Computed values

1. RhNi3Cu4 [I4/mmm]: r2SCAN net magnetic moment μ 0.3 μB/atom
2. TiPt2CoGe2 [P-6m2], external pressure of 3 GPa: PBEsol net magnetic moment μ 0.1 μB/atom
3. hcp cobalt, two-up, two-down spin sequence: AM05 net magnetic moment μ 0.0 μB/atom [observed: Co (P63/mmc): saturation moment per atom = 1.7 μB (bulk)]
4. Ba3EuTi4O10 [I4/mmm]: HSE06 net magnetic moment μ 0.4 μB/atom
5. Fe4STe3 [P4mm]: vdW-DF-cx net magnetic moment μ 1.1 μB/atom
6. Mo3Co2Ni [P-6m2]: r2SCAN net magnetic moment μ 0.3 μB/atom
7. Pt4NiCu3 [P4/mmm]: PBEsol net magnetic moment μ 0.2 μB/atom
8. cubic BaFeO3 [Pm-3m], [001] axis strained uniaxially by -1.2%: r2SCAN+SOC net magnetic moment μ 0.8 μB/atom [observed: unstrained BaFeO3 (cubic perovskite, Pm-3m): saturation moment per atom = 0.7 μB (powder, in a saturating field, magnetisation)]
9. M'-erbium tantalate: HSE06 net magnetic moment μ 0.5 μB/atom
10. EuS2 [P21/c]: r2SCAN+SOC net magnetic moment μ 2.1 μB/atom
11. FeNi4Zn3 [P4/mmm], +2% biaxial strain in (001), no Poisson relaxation: PBEsol net magnetic moment μ 0.4 μB/atom
12. Ag2Cu2O3 [I41/amd], at 6 GPa: HSE06 (remark: doubtful) net magnetic moment μ 0.3 μB/atom
13. TaRhCoPt [Pmmm], +0.5% uniaxial strain along [001]: LDA net magnetic moment μ 0.1 μB/atom
14. ScMn2B6 [Immm], FM: PBEsol net magnetic moment μ 0.1 μB/atom
15. Ti3Pd2PtIn3 [P-62m], [0001] axis strained uniaxially by +3.6%: HSE06 net magnetic moment μ 0.3 μB/atom
16. CoFe5 [Amm2], [100] axis strained uniaxially by +0.8%: r2SCAN net magnetic moment μ 2.4 μB/atom
17. MnAl [Pm-3m], +1% biaxial strain in the (110) plane, other dimensions held: PBEsol net magnetic moment μ 0.9 μB/atom
18. NbVS2Se2 [P-3m1], FM: r2SCAN+rVV10 net magnetic moment μ 0.2 μB/atom
19. Co3Al2 [P4/mmm], biaxial ε∥ = +0.5%, (001) plane: OFR2 net magnetic moment μ 0.4 μB/atom
20. Hf2VAl [P4/mmm]: TASK net magnetic moment μ 0.5 μB/atom
21. Rh2Co3 [I4/mmm]: PBEsol net magnetic moment μ 1.0 μB/atom
22. Y2FeC [Immm], +1% biaxial strain in (001), no Poisson relaxation: PBEsol net magnetic moment μ 0.2 μB/atom
23. KReBr6 [R-3], -1% biaxial strain in the (0001) plane: PBEsol net magnetic moment μ 0.2 μB/atom
24. VFeCoNi [Pmmm]: PBEsol (remark: doubtful) net magnetic moment μ 0.4 μB/atom